Calculated properties

Al₃Ca₃IrSi₂ (space group P6̄2m) by PET-OMAD-S (machine-learned potential) → shear modulus (Hill average) 59.10 GPa, Young's modulus (Hill average) 140.9 GPa, elastic constant C11 134.0 GPa, elastic constant C12 28.40 GPa, elastic constant C13 53.69 GPa, elastic constant C33 156.0 GPa
AlNTi₂ MAX phase by r2SCAN meta-GGA → volume 13.1 Å³/atom
Ni₂Sb₂Sr (space group P4/nmm) by PET-OMat-S (machine-learned potential) → lowest optical phonon at the zone centre (negative if imaginary) 28.44 cm⁻¹
BrO₄Tl (space group Pnma), (001) facet, film thickness 7.6 Å by DFT (PBEsol) → ionization potential 7.63 eV
C₂MoN₂Zr₃ (space group P1), neutral N-site vacancy (next to 2 Mo and 4 Zr), 32-atom supercell by r2SCAN meta-GGA → mean outward shift of the defect site's first shell of neighbours 0.074 Å, largest shift of a host atom 0.139 Å
Cd₅STe₆Zn₂ (space group P1), neutral interstitial S, 28 atoms per supercell, pure elements as reference by MACE-MPA-0+D3(BJ) (machine-learned potential) → formation energy 0.76 eV
S₃TeVW (space group P3m1), S-site As (site 5 of 6), 1-in-18 replacement by MACE-MPA-0 (machine-learned potential) (remark: doubtful: it includes the strain energy of another functional's geometry) → substitution energy 1.56 eV
Au8Al (space group I4/mmm), (101) surface, 7.2 Å film by HSE06 hybrid DFT → density of states within about 0.2 eV of the Fermi level 0.305 states/eV per atom
Ge₅Ni₄Pd₄Si₃ (space group Pm), Ni-site Al (next to 5 Ge, 3 Ni, 1 Pd and 1 Si), 1-in-8 replacement by BEEF-vdW → density of states within about 0.4 eV of the Fermi level 0.328 states/eV per atom
niobium monocarbide (space group Amm2) by DFT (PBEsol) (remark: doubtful: it relaxed to a cell whose proportions differ from the given one's by over 8%) → volume 11.3 Å³/atom [experimental value: NbC (Fm-3m): volume 11.16 Å³/atom (diffraction)]
Cu₄GaPt (space group P3̄m1), (101̄0) facet, film thickness 7.2 Å by AM05 (remark: doubtful: it includes the strain energy of another functional's geometry) → surface energy 1.53 J/m2
MgPdGa (space group Pnma), (100) surface, 5.8 Å film by HSEsol → work function 3.67 eV
Ag₂I₆Te (space group P3̄1m), free-standing 2D crystal, 1 ML by rVV10 → formation energy -0.40 eV/atom
AlNi₂V (space group Fm3̄m), Al-site Hg, 1-in-8 replacement by DFT (PBEsol) → density of states within about 0.4 eV of the Fermi level 1.027 states/eV per atom
Co₄Ir₂TaTi (space group P4mm), Ir-site Ru, 1-in-8 replacement by r2SCAN meta-GGA (remark: doubtful: the cells may be in different spin or electronic states, so their differences needn't come from the stated change) → mean distance from the doped site to its 12 nearest neighbours 2.648 Å
GaNiPu (space group P31m) by rVV10 (remark: not the ground state) → density of states within about 0.4 eV of the Fermi level 1.995 states/eV per atom, spin polarisation near the Fermi level 71.50 %, largest spin moment on one atom 4.907 μB